Computed values

LaAuO3 (Ama2)
functional: revPBE0
lowest optical phonon frequency at Γ (imaginary shown as negative): 95.90 cm-1

ZrPtS3Te (P3m1)
functional: HSE06 hybrid DFT
theoretical E_gap: 0.0 eV

B-V2O5, strained +1.5% in shear between [001] and [010]
functional: N12
theoretical lowest direct band-gap energy E_dir: 1.436 eV
measured: unstrained V2O5 (Pmmn): smallest direct gap 2.3 eV (powder, diffuse reflectance)

TaVCu6Zn4 (I4/mmm), strained +2.4% in shear between [110] and [001]
functional: DFT (PBEsol)
lowest optical phonon frequency at Γ (imaginary shown as negative): 84.55 cm-1

HgZn4S4Se (R3m)
functional: PET-OMAD-S (machine-learned potential)
remark: without LO-TO splitting
highest optical phonon frequency at Γ: 332 cm-1

Ta5Hg (P4/mmm)
functional: r2SCAN meta-GGA
theoretical E_gap: 0.0 eV

ordered Mg0.5Cd0.25Zn0.25O (P-4m2)
functional: optPBE-vdW
lowest optical phonon frequency at Γ (imaginary shown as negative): 76.39 cm-1

Ca2RhNiZn (Imm2), under 9 GPa
functional: v2-sregTM
density of states N(E) averaged over approximately E_F ± 0.2 eV: 0.410 states/eV per atom

TiW5Si4 (P4/mmm)
functional: DFT (PBEsol)
theoretical E_gap: 0.0 eV

Ag2HgSnSe4 (I-42m)
functional: PET-OMAD-S+D3(BJ) (machine-learned potential)
E_form: -0.1 eV atom⁻¹

RuGe2 (C2/m), ε_[100] = +1%, uniaxial
functional: HSE06 hybrid DFT
E_strained − E_unstrained: 1.550 meV atom⁻¹
uniaxial stress (tension positive): 3.239 GPa

CaRhGa3 (I4mm)
functional: HSE06 hybrid DFT
theoretical E_gap: 0.0 eV

Hg2GeSiAs4 (I-4)
functional: SOGGA
volume: 24 A^3/atom

TiAuZnGa (Pmmm)
functional: DFT (PBEsol)
ρ(300 K): 16 μΩ-cm

PtZnF6 (R-3), on the lattice of PtHgF6
functional: TPSS
theoretical E_gap: 2.0 eV

ordered Mg0.5Zn0.5Te (P-4m2), +1.5% isotropic strain within the (100) plane
functional: PET-OMat-S (machine-learned potential)
E_strained − E_unstrained: 3.238 meV atom⁻¹
half-trace of the in-plane stress tensor (compression negative): 1.052 GPa

BaSe2S (P-421m)
functional: DFT (PBEsol)
lowest optical phonon frequency at Γ (imaginary shown as negative): 62.95 cm-1

Cu3Au-type Ni3Mn
functional: DFT-LDA
lowest optical phonon frequency at Γ (imaginary shown as negative): 227.5 cm-1

Re2CoSn3 (Cmmm)
functional: r2SCAN meta-GGA
volume: 19 A^3/atom

HfZrPtSe6 (P3m1), +0.5% isotropic strain within the (0001) plane
functional: sX-LDA
remark: doubtful: the gap is so narrow that the bands may be crossed or inverted
theoretical E_gap: 0.1 eV

Ba2MgCu (R3m), on the lattice of Ba2MgPd
functional: SG4
density of states N(E) averaged over approximately E_F ± 0.2 eV: 0.866 states/eV per atom
mean Fermi speed: 3.656 10⁵ m/s

ScAl5N6 (P-4m2), -0.8% isotropic strain within the (110) plane
functional: r2SCAN meta-GGA
cell parameter a: 3.144 Å
c lattice constant: 13.30 Å
theoretical density: 3.332 g cm⁻³
average nearest-neighbor distance: 1.912 Å
shortest Al–neighbor distance in the first coordination shell: 1.896 Å
longest Al–X distance (X = first-shell neighbor): 1.901 Å

VMoP2 (Pmm2), superlattice, 1/1 stacking
functional: r2SCAN+rVV10
theoretical E_gap: 0.0 eV

Sr2PtZn (Amm2)
functional: MS-B86bl
density of states N(E) averaged over approximately E_F ± 0.2 eV: 0.556 states/eV per atom
mean Fermi speed: 4.858 10⁵ m/s
ΔE relative to R3m: 45.66 meV atom⁻¹

Al3NPAs (Imm2)
functional: vdW-DF-C09
theoretical lowest direct band-gap energy E_dir: 0.472 eV

Ti2MoAl5 (Pmm2)
functional: MACE-MPA-0 (machine-learned potential)
VRH shear modulus G: 65.59 GPa
Young's modulus E in the Hill approximation: 170.6 GPa
Hill-averaged Poisson ratio: 0.300
aggregate compressional wave velocity V_P: 7.279 km s⁻¹
polycrystalline shear wave velocity: 3.890 km s⁻¹
Debye temperature from elastic constants: 517.3 K

ordered Sn0.25Ge0.25Si0.5O2 (Cmm2)
functional: DFT (PBEsol)
bulk modulus B: 246 GPa

La2Zn2PSbO2 (P4mm), -1.5% uniaxial strain along [100]
functional: r2SCAN+SOC
theoretical E_gap: 0.2 eV

LiFe2SiP (I4mm)
functional: DFT (PBEsol)
elastic tensor component C33: 233.0 GPa
elastic tensor component C44: 49.58 GPa
Hill-averaged Poisson ratio: 0.312
aggregate compressional wave velocity V_P: 6.981 km s⁻¹
polycrystalline shear wave velocity: 3.652 km s⁻¹
Debye temperature from elastic constants: 519.3 K

Sc2PdAuAg2 (Amm2)
functional: DFT (PBEsol)
density of states N(E) averaged over approximately E_F ± 0.4 eV: 0.464 states/eV per atom
maximum zone-centre vibrational frequency of the computational cell: 246.5 cm-1
ScAuAg–ScPdAg mixing energy (I4mm endmembers as reference): -2.406 meV atom⁻¹

rhombohedral BaBiO3, +1.5% isotropic strain within the (11-20) plane
functional: r2SCAN meta-GGA
remark: doubtful: the cells may differ in a second way, such as a distortion that only some of them made, so their differences needn't come from the stated change; without LO-TO splitting
highest optical phonon frequency at Γ: 510 cm-1
measured: unstrained BaBiO3 (monoclinic distorted perovskite, C2/m): highest zone-centre phonon 570 cm⁻¹ (Raman scattering)

LaScAu2Ga2 (C2/m)
functional: r2SCAN meta-GGA
cell parameter a: 7.753 Å
lattice parameter b: 4.467 Å
c lattice constant: 7.287 Å
theoretical density: 9.438 g cm⁻³
average nearest-neighbor distance: 2.776 Å
La–neighbour distance averaged over the 14 closest atoms: 3.414 Å